r2SCAN run on ordered Mg0.25Hg0.25Zn0.5Se (space group P3m1) finished: atomic volume = 25 Å^3/atom
PBEsol run on BaCaAu2Bi2 (space group C2/m) finished: atomic volume = 28 Å^3/atom
LDA run on chalcopyrite MgGeP2 finished: atomic volume = 21 Å^3/atom
HSE06 run on Ga2NAs (space group P3m1), +1% biaxial strain in the (0001) plane finished: atomic volume = 17 Å^3/atom
PBEsol run on LiHClBr (space group Cm) finished: atomic volume = 22 Å^3/atom
r2SCAN-L run on BaYCa2Pt (space group P4/mmm) finished: atomic volume = 37 Å^3/atom
SevenNet-l3i5 (machine-learned potential) run on LiCuF2 (space group R-3m) finished: atomic volume = 11 Å^3/atom
LDA run on V2CGe (space group R-3m) finished: atomic volume = 12 Å^3/atom
r2SCAN run on NaCl-type GaTe finished: atomic volume = 25 Å^3/atom [measured: GaTe (C2/m): volume = 29.94 Å³/atom (diffraction)]
HSE06+D3(BJ) run on HfSnTiSe6 (space group Cm) finished: atomic volume = 24 Å^3/atom
HSE06 run on Mg3Cu2In (space group P4/mmm) finished: atomic volume = 18 Å^3/atom
EAM (force field) run on Fe2Al (space group P-3m1) finished: atomic volume = 13 Å^3/atom